First-principles data

[r2SCAN] Sc₂TiC₂ (C2/c), on the lattice of Sc2VC2 (remark: doubtful): resistivity at 300 K = 50.7 μΩ cm
[r2SCAN] Nb₃WCN₂ (Imm2): resistivity at 300 K = 38.1 μΩ cm
[PBEsol] PdAu (P3̄m1) (remark: doubtful): resistivity at 300 K = 8.6 μΩ cm [expt.: PdAu (alloy, Fm-3m): resistivity 23.53 μΩ cm (293 K, recommended value from a critical evaluation of measurements)]
[PBEsol] Zr₂MgIn (Pmmm), on the lattice of Zr2ZnIn: resistivity at 300 K = 24.5 μΩ cm
[PBEsol] TaRh₃ (P6₃/mmc): resistivity at 300 K = 10.6 μΩ cm
[PBEsol] Pt₃Cd (P4/mmm), on the lattice of Pt3Au: resistivity at 300 K = 12.6 μΩ cm
[PBEsol] ZrTaW₂Si₂ (Fmm2): resistivity at 300 K = 48.5 μΩ cm
[PBEsol] ZrNi₂Sn (P6₃/mmc), on the lattice of ZrNi2Al: resistivity at 300 K = 26.4 μΩ cm
[PBEsol] VAgZn₂ (P4/mmm): resistivity at 300 K = 19.3 μΩ cm
[PBEsol] LuRu (Pm3̄m): resistivity at 300 K = 9.1 μΩ cm
[PBEsol] TaMoPt2 (Cmmm): resistivity at 300 K = 22.1 μΩ cm
[PBEsol] CaLaPdCu (Amm2): resistivity at 300 K = 30.6 μΩ cm
[r2SCAN] Zr2CO (R-3m), +1% uniaxial strain along [0001]: resistivity at 300 K = 17.3 μΩ cm
[PBEsol] YCuZn (C2/m): resistivity at 300 K = 33.5 μΩ cm
[r2SCAN] Ti₂As (P6̄2m) (remark: doubtful): resistivity at 300 K = 262.8 μΩ cm
[PBEsol] Nb6C3N (R3): resistivity at 300 K = 71.0 μΩ cm